Simulation summary

rhombohedral Ti₂In₂N(10-11) slab in R-3m, film thickness 5.4 Å by hybrid DFT (HSE06) -> calculated energy band gap 0.00 eV
BaMgGa₃, slab cut parallel to the (100) plane, roughly 14 Å in thickness, outermost Ga sites occupied by Al by HISS -> calculated energy band gap 0.00 eV
tetragonal silicon(IV) sulfide in I-42d by hybrid DFT (HSE06) -> calculated energy band gap 4.30 eV
monoclinic Ca₃Pt₄Si₂ in C2/m by hybrid DFT (HSE06) -> calculated energy band gap 0.00 eV
TiCu2 in P6/mmm, (10-10) surface, 14.5 Å film by optB86b-vdW -> calculated energy band gap 0.00 eV
V4Al3 in I4/mmm, (100) surface, 4.7 Å film by HISS -> calculated energy band gap 0.00 eV
tetragonal ordered Ta₀.₈₇₅Nb₀.₁₂₅(100) slab in I4/mmm, film thickness 11.6 Å by hybrid DFT (HSE06) -> calculated energy band gap 0.00 eV
triclinic Sb₂SeTe₂ in P-1, 2D sheet, 1-layer-thick film by HSE06+D3 -> calculated energy band gap 1.01 eV [experiment: bulk Sb2SeTe2 (alloy, R-3m): band gap 0.38 eV (4.2 K, infrared transmission)]